{"compound": "rosickyite (sulfur)", "method": "HSE06 hybrid DFT", "computed least direct gap [eV]": 3.13, "computed band gap with spin-orbit coupling [eV]": 3.11, "experiment": "S (Fddd): band gap 2.5 eV"}
{"compound": "Ga2Se2S", "space_group": "Cc", "method": "HSE06 hybrid DFT", "computed least direct gap [eV]": 2.01, "computed band gap with spin-orbit coupling [eV]": 1.99}
{"compound": "CrTiSnO6", "space_group": "P42nm", "method": "r2SCAN+U", "computed least direct gap [eV]": 0.57, "computed band gap with spin-orbit coupling [eV]": 0.54}
{"compound": "Ra2MnZrO6", "space_group": "Fm-3m", "method": "HSE06 hybrid DFT", "computed least direct gap [eV]": 3.18, "computed band gap with spin-orbit coupling [eV]": 3.03}
{"compound": "Cs2Cu3SnF12", "space_group": "P21/c", "method": "HSE06 hybrid DFT", "computed least direct gap [eV]": 4.92, "computed band gap with spin-orbit coupling [eV]": 4.89}
{"compound": "C7H6Cu2I2N2", "space_group": "P21/c", "method": "HSE06 hybrid DFT", "computed least direct gap [eV]": 3.61, "computed band gap with spin-orbit coupling [eV]": 3.51, "computed least direct gap with spin-orbit coupling [eV]": 3.51}
{"compound": "Y2BiRuO8", "space_group": "Cmmm", "method": "HSE06 hybrid DFT", "computed least direct gap [eV]": 1.67}
{"compound": "Co2Cr3O12", "space_group": "Pbcn", "method": "r2SCAN+U", "computed least direct gap [eV]": 1.32}
{"compound": "RbMgUBr6", "space_group": "P-31c", "method": "HSE06 hybrid DFT", "computed least direct gap [eV]": 3.03}
{"compound": "Rb2NaHoCl6", "space_group": "I4/m", "method": "r2SCAN+rVV10", "remark": "4f levels left out", "computed least direct gap [eV]": 5.95}
{"compound": "TlAgCa2Br6", "space_group": "R3", "method": "HSE06 hybrid DFT", "computed least direct gap [eV]": 4.47, "computed band gap with spin-orbit coupling [eV]": 4.20, "computed least direct gap with spin-orbit coupling [eV]": 4.31}
{"compound": "GaGeSe", "space_group": "R-3m", "method": "HSE06 hybrid DFT", "computed least direct gap [eV]": 1.02, "computed band gap with spin-orbit coupling [eV]": 0.98}
{"compound": "RbBiS2", "space_group": "R3m", "method": "HSE06 hybrid DFT", "computed least direct gap [eV]": 2.37, "computed band gap with spin-orbit coupling [eV]": 1.50, "computed least direct gap with spin-orbit coupling [eV]": 1.84, "experiment": "RbBiS2 (R-3m): band gap 1.36 eV (300 K, thermal gap)"}
{"compound": "UPu4S10", "space_group": "I4/m", "method": "HSE06 hybrid DFT", "computed least direct gap [eV]": 1.10}
{"compound": "KNa2NiO2", "space_group": "I4/mmm", "method": "HSE06 hybrid DFT", "computed least direct gap [eV]": 3.00}
{"compound": "hafnium oxysulfide", "space_group": "P4/nmm", "method": "r2SCAN meta-GGA", "computed least direct gap [eV]": 1.52, "computed band gap with spin-orbit coupling [eV]": 1.42}